DFT results

With r2SCAN, we obtain for InN2Zr2 (P4/nmm, tetragonal) a magnetization M of 0.00 μ_B/atom.
With r2SCAN, we obtain for Cr8Se13 (C2/m, monoclinic) a volumetric mass density of 5.40 g/cm³, a decomposition energy ΔE_d (compound minus competing phases) of 50 meV/atom, a cohesive energy E_c of 3.64 eV atom⁻¹ and a density of states at the Fermi level of 0.20 per eV per atom.
Calculations on the neutral S vacancy in AsCuRa4S3 (P4/nmm, tetragonal) (S-rich) with r2SCAN yield an E_form of 4.98 eV.
Measurements on InS (Pnnm) find a volume of 23.29 Å³/atom (diffraction). With r²SCAN+rVV10, we obtain for InS (P-3m1, trigonal) a cell volume per atom of 26.3 Å3/atom.
Calculations on LiBiMg4Te3 (R3m) with HSE06 yield a calculated bandgap energy of 2.09 eV.
Calculations on Ac2Hf2O7 (Fd-3m, cubic) with r2SCAN yield a volumetric mass density of 9.30 g/cm³, a decomposition energy ΔE_d (compound minus competing phases) of -55 meV/atom and a cohesive energy E_c of 7.42 eV atom⁻¹.
Calculations on Cd2Ni6Sn2Tl (P-3m1, trigonal) with r2SCAN yield a magnetization M of 0.00 μ_B/atom.
With r2SCAN, we obtain for FGdI8O23Sn (P1, triclinic) (remark: the magnetic order is undecided) a maximum atomic magnetic moment μ_max of 6.84 μB, a μ_0M_s of 0.14 T and a min(E_non-FM) − E_FM of 0.0 meV per magnetic atom.